Relaxed structures from a DFT study of Zn on W's site in WO3 (P21/c)

They can include metastable forms and reference structures, such as a clean host or a free molecule. Learned potentials proposed many of the starting structures, and made any amorphous part.

A periodic cell (O48W15Zn, charge +1, net moment 1 μB), relaxed in DD-RSH-CAM with forces of up to 0.31 eV/Å left:
64
Lattice="0 -10.3897 0 10.5708 0 0.0118 5.0934 -5.1948 7.7434" pbc="T T T"
O 9.409 -6.738 0.049
O 4.107 -1.5 0.024
O 1.247 -11.008 0.97
O 2.294 -10.436 1.424
O 10.741 -10.33 1.377
W 6.486 -9.021 1.645
O 7.795 -5.236 1.562
O 5.109 -4.984 1.575
W 6.556 -3.991 1.612
W 1.188 -3.894 1.643
O 7.89 -10.364 1.763
O 5.087 -10.214 1.759
O 2.486 -5.217 1.821
O 10.367 -4.999 1.794
O 5.42 -7.551 1.964
O 2.707 -2.607 1.983
O 10.611 -2.417 2.017
O 7.948 -7.821 2.062
W 4.032 -11.802 2.162
W 9.088 -11.73 2.165
O 2.857 -7.868 2.189
W 3.856 -6.473 2.182
O 7.956 -2.667 2.237
O 10.578 -7.52 2.283
W 9.184 -6.521 2.251
O 5.418 -2.464 2.27
Zn 11.847 -8.863 2.352
O 6.54 -4.326 3.723
O 3.798 -11.411 3.83
O 9.264 -11.345 3.837
O 6.457 -9.191 3.795
O 11.763 -3.964 3.807
O 3.992 -6.15 3.881
O 8.99 -6.15 3.94
O 11.71 -9.627 4.072
W 6.597 -3.935 5.39
O 7.71 -12.947 5.495
W 6.434 -8.94 5.504
O 13.021 -7.729 5.506
W 11.721 -3.73 5.513
O 10.322 -12.985 5.631
O 5.014 -7.834 5.635
O 10.347 -7.838 5.623
O 5.125 -13.125 5.69
O 13.029 -12.889 5.664
W 11.917 -9.112 5.695
O 7.698 -7.683 5.671
O 5.209 -10.456 5.9
O 7.772 -10.324 5.865
O 10.459 -5.192 5.905
O 13.059 -5.126 5.887
W 9.243 -6.504 6.038
W 14.376 -6.336 6.046
W 14.541 -11.726 6.096
W 9.087 -11.53 6.075
O 5.197 -5.201 6.065
O 7.755 -5.108 6.1
O 10.444 -10.402 6.201
O 13.155 -10.344 6.157
O 11.672 -14.067 7.676
O 8.897 -11.895 7.745
O 6.366 -8.899 7.675
O 11.712 -8.626 7.713
O 14.234 -6.689 7.735

A periodic cell (O48W15Zn, net moment 2 μB), relaxed in DD-RSH-CAM with forces of up to 0.55 eV/Å left:
64
Lattice="0 -10.3897 0 10.5708 0 0.0118 5.0934 -5.1948 7.7434" pbc="T T T"
O 4.04 -1.467 0.046
O 9.338 -6.613 0.079
O 9.851 -9.199 0.342
O 10.471 -9.914 1.04
O 5.051 -5.031 1.474
W 6.459 -3.971 1.603
W 6.601 -9.088 1.683
W 1.303 -3.921 1.666
O 2.629 -10.53 1.84
O 7.987 -10.481 1.827
O 5.277 -10.274 1.821
O 2.467 -5.309 1.831
O 7.722 -5.272 1.77
O 10.372 -4.919 1.837
O 10.738 -2.262 1.924
O 5.503 -7.596 1.96
O 5.477 -2.472 2.044
O 8.069 -7.884 2.09
O 2.777 -2.749 2.094
W 3.877 -11.689 2.216
O 2.911 -7.887 2.176
O 10.676 -7.511 2.243
W 3.958 -6.537 2.168
W 9.105 -1.501 2.234
Zn 12.02 -9.019 2.319
W 9.254 -6.502 2.261
O 8.04 -2.837 2.323
O 6.335 -4.247 3.744
O 6.561 -9.23 3.825
O 11.773 -3.989 3.838
O 9.326 -11.492 3.907
O 4.08 -6.209 3.865
O 3.965 -11.558 3.952
O 11.548 -9.602 4.044
O 9.081 -6.188 3.971
O 13.011 -7.764 5.444
W 6.505 -3.874 5.398
O 7.744 -12.995 5.459
W 6.535 -9.027 5.536
W 11.829 -3.819 5.55
W 11.742 -8.994 5.648
O 5.033 -7.951 5.649
O 10.39 -13.083 5.73
O 13.095 -12.956 5.694
O 10.315 -7.865 5.687
O 7.716 -7.697 5.692
O 13.121 -5.213 5.845
O 5.154 -13.169 5.86
O 5.291 -10.499 5.941
O 7.855 -10.374 5.866
O 13.167 -10.349 6.011
W 14.453 -6.474 6.029
O 10.501 -5.244 5.97
W 9.168 -11.641 6.071
W 14.452 -11.585 6.109
W 9.136 -6.378 6.094
O 5.251 -5.322 6.053
O 7.771 -5.099 6.109
O 10.494 -10.484 6.224
O 11.821 -14.162 7.708
O 8.915 -11.991 7.738
O 6.468 -8.938 7.692
O 11.842 -8.756 7.666
O 14.248 -6.765 7.725

A periodic cell (O48W15Zn, charge -1, net moment 1 μB), relaxed in DD-RSH-CAM with forces of up to 0.18 eV/Å left:
64
Lattice="0 -10.3897 0 10.5708 0 0.0118 5.0934 -5.1948 7.7434" pbc="T T T"
O 3.913 -6.768 0.004
O 4.078 -1.518 0.009
O 9.348 -6.645 0.069
O 10.012 -9.465 0.467
O 10.38 -10.181 1.468
O 5.08 -5.027 1.58
W 6.479 -3.935 1.604
O 2.656 -10.55 1.725
W 6.62 -9.135 1.664
O 7.759 -5.21 1.736
W 1.325 -3.946 1.659
O 7.879 -10.462 1.79
O 5.24 -10.264 1.818
O 2.486 -5.31 1.775
O 10.39 -4.948 1.832
O 5.456 -7.618 2.037
O 10.758 -2.339 2.03
O 2.816 -7.872 2.131
O 8.01 -7.844 2.08
O 2.784 -2.762 2.095
O 5.469 -2.448 2.077
W 9.209 -11.802 2.191
W 3.878 -11.683 2.208
Zn 11.929 -9.097 2.167
W 3.959 -6.591 2.179
W 9.243 -6.503 2.25
O 8.047 -2.713 2.163
O 10.641 -7.521 2.281
O 6.565 -9.254 3.833
O 6.442 -4.194 3.761
O 11.82 -4.046 3.847
O 3.903 -11.502 3.945
O 9.282 -11.435 3.887
O 4.004 -6.222 3.883
O 11.692 -9.583 4.023
O 9.048 -6.162 3.959
W 6.491 -3.866 5.429
W 6.502 -9.005 5.538
O 13.01 -7.712 5.496
O 10.345 -13.094 5.646
O 7.713 -12.961 5.571
W 11.752 -8.978 5.624
O 5.027 -7.946 5.617
O 10.307 -7.88 5.596
W 11.796 -3.797 5.551
O 13.041 -12.907 5.687
O 7.704 -7.683 5.679
O 5.101 -13.175 5.772
O 5.312 -10.52 5.941
O 7.878 -10.34 5.913
O 10.542 -5.273 5.949
O 13.162 -5.151 5.915
W 14.439 -6.43 6.035
O 5.31 -5.337 6.007
W 9.157 -11.613 6.069
W 14.442 -11.582 6.108
O 10.531 -10.496 6.148
O 13.202 -10.304 6.056
W 9.137 -6.381 6.068
O 7.821 -5.077 6.118
O 11.752 -8.749 7.65
O 11.741 -14.11 7.69
O 6.442 -8.906 7.686
O 14.309 -6.785 7.719

A periodic cell (O48W15Zn, charge -2), relaxed in DD-RSH-CAM with forces of up to 0.41 eV/Å left:
64
Lattice="0 -10.3897 0 10.5708 0 0.0118 5.0934 -5.1948 7.7434" pbc="T T T"
O 3.724 -6.798 0.094
O 2.692 -10.528 1.627
O 7.802 -5.162 1.627
W 1.303 -3.882 1.649
O 5.359 -10.345 1.714
Zn 1.264 -9.093 1.743
W 6.632 -9.086 1.669
O 5.079 -5.113 1.673
O 10.369 -4.872 1.715
O 2.433 -5.308 1.846
O 8.119 -10.303 1.893
O 5.446 -2.471 1.912
O 5.357 -7.716 1.958
O 10.623 -7.437 1.99
W 6.424 -4.022 1.98
O 10.783 -2.243 1.98
W 3.896 -11.672 2.101
O 7.944 -7.75 2.095
W 9.233 -6.443 2.141
O 2.783 -2.749 2.102
O 8.071 -2.616 2.054
W 3.819 -6.653 2.186
W 9.215 -11.745 2.342
O 2.715 -7.945 2.305
O 10.577 -9.92 2.97
O 6.489 -4.127 3.744
O 3.952 -11.44 3.825
O 6.482 -9.28 3.815
O 11.659 -4.006 3.82
O 3.97 -6.3 3.875
O 9.178 -6.165 3.865
O 11.496 -9.836 4.028
O 9.163 -11.738 4.067
O 4.906 -13.18 5.517
W 6.478 -9.015 5.521
O 10.24 -7.976 5.496
W 11.744 -3.808 5.535
O 7.6 -12.923 5.631
O 12.92 -12.868 5.578
O 7.66 -7.688 5.566
O 12.942 -7.721 5.565
O 4.971 -8.008 5.692
W 6.375 -14.203 5.839
O 10.247 -13.211 5.844
W 11.681 -9.02 5.817
O 5.277 -5.428 5.827
O 13.163 -5.112 5.83
O 5.301 -10.556 5.944
O 7.853 -10.33 5.919
O 13.174 -10.313 5.854
O 7.891 -5.122 5.901
W 14.417 -11.598 5.98
W 14.381 -6.456 6.022
W 9.138 -6.402 5.972
O 10.604 -5.367 5.956
W 9.065 -11.676 6.143
O 10.459 -10.617 6.225
O 6.268 -14.146 7.553
O 11.67 -8.877 7.58
O 11.868 -14.136 7.696
O 14.332 -11.87 7.682
O 6.505 -8.875 7.677
O 9.103 -6.756 7.661
O 14.38 -6.542 7.745

A periodic cell (O48W15Zn, charge -3, net moment 1 μB), relaxed in DD-RSH-CAM with forces of up to 0.17 eV/Å left:
64
Lattice="0 -10.3897 0 10.5708 0 0.0118 5.0934 -5.1948 7.7434" pbc="T T T"
O 3.733 -6.792 0.118
O 2.671 -10.535 1.623
O 7.789 -5.169 1.607
O 5.342 -10.322 1.709
W 6.632 -9.073 1.67
O 5.07 -5.086 1.69
O 10.358 -4.841 1.714
W 1.305 -3.869 1.656
Zn 1.253 -9.059 1.8
O 8.093 -10.323 1.875
O 2.424 -5.311 1.854
O 5.466 -2.449 1.927
O 5.378 -7.692 1.961
O 10.64 -7.394 2.018
W 6.432 -4.003 2.004
O 8.081 -2.633 2.037
O 10.797 -2.218 1.97
W 3.894 -11.655 2.093
O 7.964 -7.763 2.083
W 9.224 -6.421 2.134
O 2.805 -2.753 2.091
W 3.831 -6.631 2.188
W 9.215 -11.743 2.323
O 2.74 -7.942 2.316
O 10.504 -9.919 2.918
O 6.509 -4.122 3.744
O 3.946 -11.43 3.815
O 6.493 -9.28 3.797
O 9.139 -6.13 3.847
O 11.665 -3.985 3.805
O 3.976 -6.289 3.882
O 9.151 -11.748 4.039
O 11.462 -9.869 3.976
W 6.498 -9.093 5.518
O 10.307 -7.904 5.474
W 11.769 -3.883 5.531
O 5.007 -13.095 5.552
O 12.975 -12.89 5.584
O 7.71 -7.717 5.57
O 12.967 -7.75 5.585
O 7.65 -12.952 5.659
O 5.048 -7.924 5.7
O 13.133 -10.325 5.833
W 11.649 -9.143 5.844
O 5.203 -5.338 5.838
O 13.135 -5.123 5.814
W 6.383 -14.314 5.914
O 10.319 -13.132 5.869
O 5.242 -10.479 5.914
O 7.831 -10.349 5.909
O 10.547 -5.301 5.921
O 7.853 -5.142 5.912
W 14.402 -11.665 5.973
W 14.338 -6.568 6.01
W 9.132 -6.483 5.961
W 9.035 -11.781 6.141
O 10.386 -10.555 6.193
O 6.292 -14.138 7.614
O 11.656 -8.887 7.583
O 11.871 -14.135 7.699
O 14.344 -11.852 7.688
O 6.514 -8.874 7.685
O 9.134 -6.753 7.666
O 14.355 -6.57 7.737

A periodic cell (O48W15Zn, charge -4), relaxed in DD-RSH-CAM with forces of up to 0.18 eV/Å left:
64
Lattice="0 -10.3897 0 10.5708 0 0.0118 5.0934 -5.1948 7.7434" pbc="T T T"
O 3.961 -6.728 0.008
O 9.274 -6.731 0.013
O 6.593 -3.68 0.024
O 3.976 -1.528 0.004
Zn 1.273 -9.108 1.649
O 2.528 -10.636 1.706
O 10.233 -10.293 1.722
W 6.552 -9.183 1.674
W 1.284 -3.986 1.671
O 7.712 -10.519 1.813
O 5.095 -10.226 1.784
O 2.469 -5.336 1.763
O 7.78 -5.275 1.795
O 5.1 -5.04 1.776
O 10.385 -5.031 1.77
W 6.55 -3.895 1.788
O 2.826 -7.892 2.09
O 7.981 -7.923 2.097
O 5.449 -7.628 2.107
O 10.617 -7.564 2.116
O 7.997 -2.662 2.09
O 10.708 -2.487 2.129
O 5.357 -2.424 2.078
W 3.809 -11.703 2.201
W 9.317 -11.691 2.209
W 3.951 -6.592 2.207
W 9.205 -6.576 2.213
O 2.727 -2.807 2.157
O 6.504 -4.092 3.846
O 3.823 -11.408 3.93
O 9.255 -11.436 3.943
O 6.494 -9.311 3.857
O 3.884 -6.289 3.929
O 9.163 -6.293 3.939
O 11.777 -4.146 3.87
O 11.77 -9.384 3.982
O 4.903 -13.123 5.527
O 7.685 -12.796 5.525
O 12.91 -12.856 5.645
W 6.464 -9.005 5.558
W 11.731 -9.006 5.635
O 4.971 -7.988 5.641
O 7.635 -7.668 5.64
W 11.748 -3.819 5.569
W 6.445 -14.125 5.668
O 10.261 -13.174 5.657
O 10.232 -7.972 5.662
O 12.935 -7.661 5.664
O 5.275 -5.378 5.926
O 7.936 -5.096 5.909
O 5.311 -10.549 5.99
O 7.907 -10.259 5.97
O 13.196 -10.284 6.039
O 10.605 -5.361 5.995
O 13.185 -5.075 5.983
W 9.118 -11.612 6.05
W 14.422 -11.604 6.057
O 10.578 -10.566 6.059
W 9.131 -6.398 6.05
W 14.413 -6.413 6.052
O 6.437 -14.034 7.427
O 11.692 -14.096 7.696
O 6.42 -8.883 7.698
O 14.366 -6.74 7.749

A periodic cell (O48W15Zn, charge -3, net moment 1 μB), relaxed in DD-RSH-CAM with forces of up to 0.26 eV/Å left:
64
Lattice="0 -10.3897 0 10.5708 0 0.0118 5.0934 -5.1948 7.7434" pbc="T T T"
O 3.996 -6.707 0.023
O 2.547 -10.631 1.714
O 10.237 -10.314 1.743
W 6.553 -9.192 1.675
O 7.759 -5.264 1.731
O 5.113 -5.02 1.733
W 1.284 -3.998 1.673
W 6.558 -3.871 1.661
O 7.717 -10.527 1.818
O 5.102 -10.238 1.785
Zn 1.275 -9.107 1.826
O 2.481 -5.329 1.786
O 10.382 -5.035 1.762
O 2.84 -7.856 2.13
O 7.976 -7.92 2.097
O 5.461 -7.625 2.11
O 7.983 -2.69 2.064
O 10.697 -2.495 2.132
O 5.381 -2.443 2.06
W 3.807 -11.712 2.195
W 9.309 -11.702 2.217
O 10.597 -7.557 2.162
W 3.985 -6.571 2.223
W 9.188 -6.566 2.212
O 2.728 -2.803 2.151
O 6.506 -4.121 3.84
O 3.839 -11.439 3.928
O 11.779 -9.412 3.934
O 6.488 -9.314 3.864
O 3.972 -6.233 3.948
O 9.105 -6.242 3.93
O 11.77 -4.145 3.877
O 9.2 -11.496 3.958
O 4.926 -13.148 5.536
W 6.421 -3.781 5.545
O 12.909 -12.86 5.645
W 6.469 -9.017 5.562
W 11.743 -8.976 5.576
O 10.255 -7.948 5.593
O 7.659 -7.692 5.639
O 12.962 -7.651 5.589
W 11.742 -3.821 5.571
O 10.248 -13.173 5.663
O 7.631 -12.864 5.674
O 4.995 -7.958 5.658
O 7.9 -5.098 5.941
W 14.402 -11.593 6.049
O 5.297 -10.551 5.984
O 10.575 -10.542 6.033
O 7.896 -10.297 5.965
O 13.19 -10.273 6.02
W 9.118 -6.394 6.04
O 10.591 -5.358 5.988
O 5.296 -5.322 6.049
O 13.192 -5.083 5.976
W 9.152 -11.605 6.066
W 14.422 -6.411 6.058
O 6.386 -14.036 7.57
O 11.694 -14.108 7.695
O 14.359 -11.927 7.745
O 6.43 -8.898 7.7
O 11.687 -8.825 7.665
O 14.335 -6.752 7.745
O 9.08 -6.738 7.732

A periodic cell (O48W15Zn, charge +2), relaxed in HSE06 with forces of up to 0.36 eV/Å left:
64
Lattice="0 -10.3897 0 10.5708 0 0.0118 5.0934 -5.1948 7.7434" pbc="T T T"
O 3.775 -6.736 0.004
O 4.178 -1.534 0.043
O 9.136 -1.54 0.025
O 9.461 -6.795 0.078
O 1.077 -10.781 0.869
O 2.186 -10.319 1.198
O 10.694 -10.081 1.303
O 7.718 -5.387 1.496
O 5.029 -4.948 1.522
W 6.559 -4.065 1.601
O 7.758 -10.515 1.733
W 6.445 -8.941 1.658
W 1.128 -3.795 1.652
O 5.016 -10.165 1.761
O 2.401 -5.246 1.819
O 10.282 -4.888 1.786
O 5.487 -7.462 1.976
O 2.734 -2.546 1.964
O 10.677 -2.25 2
O 8.076 -7.962 2.066
W 4.143 -11.819 2.192
W 8.952 -11.791 2.175
O 3.016 -7.942 2.204
W 9.207 -6.533 2.237
W 3.801 -6.385 2.178
O 10.716 -7.382 2.337
O 8.02 -2.87 2.331
O 5.528 -2.477 2.348
Zn 11.964 -8.696 2.594
O 6.534 -4.469 3.717
O 9.21 -11.325 3.829
O 6.468 -9.209 3.774
O 11.785 -3.944 3.783
O 3.851 -11.422 3.867
O 3.958 -6.077 3.892
O 8.949 -6.149 3.924
O 11.755 -9.783 4.058
O 7.682 -12.937 5.422
W 6.616 -3.984 5.374
W 6.419 -8.942 5.499
O 12.972 -7.731 5.471
W 11.712 -3.728 5.511
O 10.283 -13.015 5.598
O 4.957 -7.874 5.59
O 10.323 -7.907 5.578
O 5.116 -13.192 5.683
O 13.015 -12.859 5.672
W 11.927 -9.181 5.704
O 7.664 -7.643 5.672
O 5.261 -10.495 5.925
O 7.796 -10.286 5.89
O 10.496 -5.235 5.871
O 13.073 -5.107 5.929
W 9.263 -6.546 6.041
W 14.579 -11.773 6.108
W 9.067 -11.549 6.072
W 14.358 -6.36 6.055
O 5.223 -5.256 6.106
O 10.477 -10.446 6.229
O 13.208 -10.329 6.208
O 7.797 -5.078 6.167
O 11.651 -14.034 7.671
O 6.348 -8.839 7.67
O 11.744 -8.621 7.719

A periodic cell (O48W15Zn, net moment 2 μB), relaxed in HSE06 with forces of up to 0.51 eV/Å left:
64
Lattice="0 -10.3897 0 10.5708 0 0.0118 5.0934 -5.1948 7.7434" pbc="T T T"
O 3.823 -6.851 0.012
O 4.026 -1.542 0.049
O 9.312 -6.649 0.086
O 9.847 -9.2 0.368
O 10.464 -9.951 1.044
O 5.016 -4.997 1.461
W 6.456 -3.965 1.604
W 6.599 -9.075 1.676
O 7.708 -5.295 1.728
W 1.305 -3.908 1.659
O 2.581 -10.562 1.776
O 7.955 -10.501 1.78
O 5.237 -10.244 1.76
O 2.437 -5.352 1.781
O 10.354 -4.906 1.783
O 5.526 -7.559 1.994
O 10.768 -2.248 1.963
O 8.085 -7.906 2.146
O 2.806 -2.785 2.148
O 5.503 -2.44 2.096
W 3.874 -11.679 2.208
O 10.71 -7.512 2.248
W 3.948 -6.533 2.184
W 9.108 -1.498 2.232
Zn 12.022 -9.034 2.313
O 2.945 -7.934 2.275
W 9.264 -6.496 2.253
O 8.071 -2.871 2.356
O 6.349 -4.299 3.747
O 6.559 -9.305 3.806
O 11.774 -4.062 3.822
O 9.305 -11.445 3.912
O 4.069 -6.135 3.883
O 3.958 -11.475 3.953
O 11.574 -9.657 4.037
O 9.102 -6.122 3.97
O 7.696 -12.944 5.445
O 12.967 -7.708 5.411
W 6.498 -3.878 5.405
W 6.536 -9.031 5.528
W 11.829 -3.824 5.544
O 13.046 -12.893 5.626
W 11.734 -8.991 5.639
O 4.984 -7.997 5.596
O 10.258 -7.908 5.635
O 7.665 -7.633 5.618
O 10.337 -13.128 5.679
O 5.096 -13.206 5.828
O 7.909 -10.316 5.91
O 13.169 -5.162 5.899
O 5.346 -10.538 5.986
O 13.214 -10.281 6.044
W 14.463 -6.487 6.033
O 10.554 -5.289 6.017
W 9.178 -11.652 6.083
W 14.451 -11.578 6.107
W 9.132 -6.378 6.093
O 5.31 -5.373 6.083
O 7.82 -5.041 6.162
O 10.548 -10.529 6.254
O 11.829 -14.082 7.69
O 6.484 -8.865 7.675
O 11.82 -8.697 7.663
O 14.259 -6.822 7.738

A periodic cell (O48W15Zn, charge +2), relaxed in DD-RSH-CAM with forces of up to 0.74 eV/Å left:
64
Lattice="0 -10.3897 0 10.5708 0 0.0118 5.0934 -5.1948 7.7434" pbc="T T T"
O 9.126 -1.471 0.013
O 9.473 -6.74 0.068
O 4.191 -1.49 0.05
O 1.028 -10.751 0.846
O 2.116 -10.368 1.16
O 10.656 -10.046 1.28
O 7.747 -5.361 1.51
O 5.06 -4.995 1.559
W 6.557 -4.078 1.61
W 6.454 -8.966 1.667
W 1.14 -3.807 1.664
O 7.792 -10.493 1.796
O 5.054 -10.206 1.802
O 10.304 -4.88 1.841
O 5.446 -7.519 1.933
O 2.426 -5.216 1.871
O 2.745 -2.534 1.938
O 10.688 -2.237 1.942
O 2.957 -7.935 2.089
O 8.039 -7.919 2.057
W 4.16 -11.847 2.197
W 8.974 -11.795 2.17
W 3.791 -6.42 2.159
O 10.669 -7.382 2.296
W 9.182 -6.52 2.255
O 8.023 -2.851 2.276
O 5.526 -2.516 2.345
Zn 11.917 -8.686 2.552
O 6.558 -4.44 3.718
O 9.239 -11.394 3.827
O 6.458 -9.144 3.799
O 11.77 -3.87 3.802
O 3.854 -11.471 3.856
O 3.95 -6.191 3.867
O 8.948 -6.175 3.937
O 11.737 -9.709 4.071
O 7.741 -12.987 5.436
W 6.626 -3.978 5.374
W 6.433 -8.93 5.515
O 13.019 -7.778 5.527
W 11.726 -3.719 5.524
O 10.368 -7.842 5.617
O 5.179 -13.145 5.713
O 10.346 -12.97 5.671
O 13.069 -12.918 5.715
W 11.934 -9.185 5.716
O 5.011 -7.835 5.659
O 7.713 -7.69 5.72
O 7.754 -10.339 5.835
O 5.213 -10.454 5.896
O 10.452 -5.184 5.862
O 13.037 -5.158 5.858
W 14.356 -6.354 6.049
O 5.177 -5.217 6.048
W 4.023 -11.764 6.101
W 9.067 -11.539 6.059
W 9.276 -6.526 6.057
O 10.424 -10.395 6.194
O 13.16 -10.385 6.182
O 7.746 -5.119 6.161
O 11.677 -14.102 7.697
O 8.859 -11.869 7.73
O 6.362 -8.907 7.695
O 11.718 -8.664 7.73

A periodic cell (O48W15Zn, charge +2), relaxed in DD-RSH-CAM with forces of up to 0.60 eV/Å left:
64
Lattice="0 -10.3897 0 10.5708 0 0.0118 5.0934 -5.1948 7.7434" pbc="T T T"
O 4.206 -1.497 0.038
O 9.135 -1.455 0.029
O 9.48 -6.744 0.073
O 1.118 -10.729 0.787
O 2.22 -10.285 1.128
O 10.756 -10.041 1.289
O 7.746 -5.371 1.51
O 5.061 -5.002 1.542
W 6.563 -4.085 1.604
W 6.441 -8.958 1.67
W 1.117 -3.791 1.672
O 7.78 -10.498 1.793
O 5.047 -10.209 1.812
O 10.308 -4.899 1.844
O 5.456 -7.509 1.936
O 2.427 -5.197 1.88
O 2.707 -2.494 1.922
O 8.047 -7.936 2.04
O 10.631 -2.264 1.959
O 2.989 -7.915 2.08
W 4.148 -11.842 2.196
W 8.941 -11.809 2.183
W 9.189 -6.54 2.248
W 3.791 -6.382 2.17
O 10.674 -7.405 2.306
O 7.982 -2.861 2.303
O 5.496 -2.533 2.32
Zn 11.977 -8.652 2.594
O 6.537 -4.444 3.712
O 9.216 -11.393 3.832
O 6.453 -9.139 3.801
O 11.773 -3.863 3.806
O 3.858 -11.491 3.864
O 3.952 -6.172 3.878
O 8.94 -6.196 3.927
O 11.752 -9.727 4.063
O 7.733 -12.991 5.441
W 6.621 -3.987 5.364
W 6.423 -8.931 5.516
O 13.017 -7.783 5.532
W 11.716 -3.721 5.526
O 10.371 -7.853 5.606
O 5.179 -13.146 5.723
O 10.337 -12.973 5.675
O 13.065 -12.924 5.733
W 11.933 -9.195 5.711
O 5.007 -7.83 5.666
O 7.711 -7.698 5.731
O 7.745 -10.339 5.84
O 10.447 -5.19 5.845
O 5.205 -10.453 5.897
O 13.026 -5.163 5.868
W 9.276 -6.538 6.047
O 5.164 -5.208 6.043
W 4.021 -11.771 6.103
W 9.058 -11.541 6.058
W 14.352 -6.352 6.057
O 7.743 -5.128 6.143
O 10.421 -10.398 6.183
O 13.156 -10.392 6.187
O 11.657 -14.111 7.697
O 8.857 -11.854 7.732
O 6.343 -8.9 7.703
O 11.727 -8.674 7.723

A periodic cell (O48W15Zn, net moment 2 μB), relaxed in DD-RSH-CAM with forces of up to 0.22 eV/Å left:
64
Lattice="0 -10.3897 0 10.5708 0 0.0118 5.0934 -5.1948 7.7434" pbc="T T T"
O 4.041 -1.476 0.035
O 9.329 -6.628 0.072
O 9.878 -9.282 0.368
O 10.449 -9.943 1.147
O 5.058 -5.033 1.47
W 6.465 -3.971 1.595
W 6.598 -9.083 1.685
W 1.301 -3.911 1.664
O 2.643 -10.535 1.812
O 7.972 -10.479 1.83
O 5.276 -10.276 1.819
O 2.474 -5.299 1.837
O 7.726 -5.268 1.771
O 10.374 -4.92 1.832
O 10.736 -2.264 1.926
O 5.491 -7.596 1.967
O 5.474 -2.471 2.029
O 8.066 -7.882 2.098
O 2.775 -2.751 2.101
W 3.886 -11.691 2.212
O 2.899 -7.864 2.197
O 10.681 -7.509 2.219
W 3.954 -6.523 2.174
W 9.099 -1.496 2.229
Zn 12.029 -9.017 2.294
W 9.26 -6.503 2.253
O 8.034 -2.832 2.32
O 6.328 -4.24 3.741
O 6.545 -9.23 3.829
O 11.763 -3.99 3.839
O 3.969 -11.551 3.948
O 9.323 -11.487 3.899
O 4.09 -6.2 3.872
O 11.551 -9.593 4.034
O 9.099 -6.196 3.964
O 13.01 -7.752 5.442
W 6.499 -3.879 5.399
O 7.731 -12.986 5.468
W 6.528 -9.023 5.536
W 11.746 -8.997 5.639
W 11.82 -3.814 5.55
O 10.372 -13.093 5.728
O 13.077 -12.941 5.686
O 5.028 -7.952 5.66
O 10.315 -7.876 5.684
O 7.714 -7.695 5.682
O 5.14 -13.181 5.856
O 7.861 -10.364 5.869
O 13.139 -5.194 5.85
O 5.299 -10.508 5.95
O 13.177 -10.339 6.004
W 14.447 -6.468 6.031
O 10.519 -5.256 5.97
W 9.161 -11.637 6.075
W 14.455 -11.588 6.105
W 9.145 -6.383 6.088
O 5.266 -5.329 6.062
O 7.787 -5.095 6.087
O 10.503 -10.492 6.214
O 11.813 -14.15 7.711
O 8.915 -11.984 7.741
O 6.469 -8.93 7.693
O 11.851 -8.763 7.659
O 14.242 -6.758 7.727

A periodic cell (O48W15Zn, charge -1, atomic moments summing to 0.8 μB), relaxed in r2SCAN with forces of up to 0.69 eV/Å left:
64
Lattice="0 -10.3897 0 10.5708 0 0.0118 5.0934 -5.1948 7.7434" pbc="T T T"
O 3.929 -6.881 0.023
O 4.037 -1.629 0.021
O 9.313 -6.742 0.081
O 9.993 -9.405 0.455
O 10.363 -10.159 1.463
O 5.011 -4.963 1.528
W 1.33 -3.946 1.649
W 6.476 -3.92 1.606
O 2.538 -10.619 1.674
O 7.815 -10.538 1.684
O 5.146 -10.189 1.716
W 6.616 -9.128 1.65
O 2.427 -5.398 1.672
O 7.709 -5.287 1.658
O 10.339 -4.909 1.733
O 5.54 -7.538 2.106
O 10.815 -2.305 2.112
W 9.216 -11.804 2.208
W 3.86 -11.676 2.2
Zn 11.946 -9.104 2.193
O 8.085 -7.931 2.177
W 3.968 -6.58 2.193
W 9.26 -6.509 2.24
O 2.848 -2.837 2.187
O 8.101 -2.79 2.235
O 5.521 -2.388 2.16
O 2.903 -7.966 2.257
O 10.731 -7.486 2.304
O 6.468 -4.295 3.749
O 6.566 -9.388 3.81
O 11.815 -4.179 3.82
O 9.247 -11.328 3.911
O 3.999 -6.102 3.9
O 3.901 -11.374 3.952
O 11.741 -9.687 4.019
O 9.082 -6.065 3.96
O 12.937 -7.621 5.441
W 6.484 -3.87 5.426
O 10.255 -13.163 5.545
O 7.622 -12.863 5.528
W 6.492 -9.01 5.525
O 4.939 -8.021 5.534
O 10.218 -7.956 5.521
W 11.783 -3.803 5.534
O 12.956 -12.811 5.578
W 11.747 -8.973 5.618
O 7.612 -7.581 5.565
O 4.999 -13.246 5.699
O 5.396 -10.591 6.025
O 7.961 -10.238 6.011
W 14.451 -6.43 6.046
O 10.619 -5.346 6.041
O 13.234 -5.066 5.985
W 9.17 -11.613 6.081
W 14.441 -11.582 6.104
O 13.275 -10.205 6.134
W 9.128 -6.385 6.068
O 5.399 -5.414 6.062
O 10.62 -10.564 6.218
O 7.9 -4.984 6.192
O 11.735 -8.636 7.642
O 11.748 -13.974 7.665
O 6.454 -8.78 7.665
O 14.335 -6.848 7.751
